DFT results

formula & space group & experiment & theory & remark & maximum zone-center phonon frequency (no LO-TO splitting) [cm^-1] \\
\hline
Cd4HgO5 & I4/m & - & SevenNet-0 (machine-learned potential) & without LO-TO splitting & 342 \\
Hf6PtTe2 & P-62m & - & PET-OMat-S (machine-learned potential) & without LO-TO splitting & 167 \\
Rh3Ga & Pm-3m & - & LDA & without LO-TO splitting & 238 \\
VRuCoGa & F-43m & - & MACE-MPA-0 (machine-learned potential) & without LO-TO splitting & 235 \\
Ta3W2Mo2 & P-1 & - & EAM (force field) & without LO-TO splitting & 232 \\
Ta5Pt & C2/m & - & PBEsol & without LO-TO splitting & 186 \\
NbMo & Fd-3m & - & PBEsol & without LO-TO splitting & 259 \\
SnPt3S4Se4 & Cm & - & PET-OMat-S+D3(BJ) (machine-learned potential) & without LO-TO splitting & 330 \\
Ca2IrPdZn & Imm2 & - & PET-MAD-S 1.6 (machine-learned potential) & without LO-TO splitting & 226 \\
Ag5BiTe6 & C2/m & - & PBEsol & without LO-TO splitting & 144 \\
Ca5As4P4 & C2/m & - & LDA & without LO-TO splitting & 465 \\
GaB2P3 & Imm2 & - & PBEsol & without LO-TO splitting & 741 \\
VIrAl2 & Fm-3m & - & MACE-MPA-0 (machine-learned potential) & without LO-TO splitting & 286 \\
K2NaIrH6 & Fm-3m & - & PBEsol & without LO-TO splitting & 2035 \\
ZnGeN2 & R3m & ZnGeN2 (Pna21): highest zone-centre phonon 785.9 cm⁻¹ (single crystal, polarized micro-Raman) & PBEsol & without LO-TO splitting & 780 \\
RhPt2Pd8 & C2/m & - & PBEsol & without LO-TO splitting & 217 \\